Calculated properties

Within HSE, Na2CaSc2O5 (Cm) is found to have a calculated bandgap energy of 5.42 eV. Within r2SCANh, RbAs3O4Cl2 (P1) is found to have a calculated bandgap energy of 4.96 eV. Within r²SCAN, CuFeVO5 (P-1) is found to have a calculated bandgap energy of 0.64 eV. Within r²SCAN, K3Gd2Ir2O8 (P2) is found to have a calculated bandgap energy of 0.00 eV. Within HSE, MgIn2SiP4 (Pmn21) is found to have a calculated bandgap energy of 2.39 eV. YMnNi (P6_3/mmc) was studied in r²SCAN, where its calculated bandgap energy equals 0.00 eV. Within HSE, Bi2Ge7Te10 (R-3m) is found to have a calculated bandgap energy of 0.67 eV. Experimentally, AgF2 (alpha-AgF2, Pbca) has a band gap of 2.2 eV (ceramic, spectroscopic ellipsometry). Within r2SCAN+rVV10, AgF2 (Cmce) is found to have a calculated bandgap energy of 0.78 eV. Within HSE, CsK2VS4 (P-4) is found to have a calculated bandgap energy of 2.63 eV. BaZrF6 (Cmme) was studied in HSE, where its calculated bandgap energy equals 8.73 eV. Within HSE, Fr2NaAcCl6 (Fm-3m) is found to have a calculated bandgap energy of 6.13 eV. Experiment gives HgTe (F-43m) a band gap of 0 eV (a semimetal, at an unstated temperature). HgTe (C2/c) was studied in HSE, where its calculated bandgap energy equals 1.23 eV. Within r²SCAN, KVBr3 (P6_3/mmc) is found to have a calculated bandgap energy of 2.45 eV. Within r2SCAN+rVV10, NbOF3 (C2) is found to have a calculated bandgap energy of 4.57 eV. La4O4(O2)F2 (Cmm2) was studied in r²SCAN, where its calculated bandgap energy equals 2.56 eV. Within HSE, Cs2TlF5 (P4/mmm) is found to have a calculated bandgap energy of 5.04 eV. Within r2SCAN+rVV10, Cs4CdSb2Cl12 (R-3m) is found to have a calculated bandgap energy of 2.71 eV. Al2Si2O7 (P-31m) was studied in r²SCAN, where its calculated bandgap energy equals 6.64 eV. As measured, BaF2 (Fm-3m) has a band gap of 10.6 eV (probably a direct gap, at 298 K, by two-photon absorption). orthorhombic BaF2 (Pnma) was studied in r2SCAN0, where its calculated bandgap energy equals 10.34 eV. BaPbSi2O6 (Cmcm) was studied in HSE, where its calculated bandgap energy equals 5.14 eV. Within HSE, SrV2O6 (Cmce) is found to have a calculated bandgap energy of 4.59 eV. Within HSE, Sr2LaTaO6 (P2_1/c) is found to have a calculated bandgap energy of 5.32 eV. CsMgFeSe2S (Cmcm) was studied in HSE, where its calculated bandgap energy equals 2.24 eV. ThGeOS2 (P4/nmm) was studied in HSE, where its calculated bandgap energy equals 0.92 eV. Within HSE, ScB2O4F (Amm2) is found to have a calculated bandgap energy of 6.27 eV. Y12Cu5Ga2 (Imm2) was studied in r²SCAN, where its calculated bandgap energy equals 0.00 eV. EuRh3B (Pm-3m) was studied in GGA-PBE, where its calculated bandgap energy equals 0.00 eV. Cs2LiScI6 (R-3m) was studied in DD-r2SCANH with spin-orbit coupling, where its calculated bandgap energy equals 4.10 eV. Within HSE, MnSbO4 (Cmmm) is found to have a calculated bandgap energy of 3.39 eV. Within GGA-PBE, Zr2Ti7O9 (P-62m) is found to have a calculated bandgap energy of 0.00 eV. Rb2KCoF6 (Fm-3m) was studied in r²SCAN, where its calculated bandgap energy equals 2.69 eV. TlCl2 (I41/a) was studied in rev-vdW-DF2, where its calculated bandgap energy equals 1.90 eV.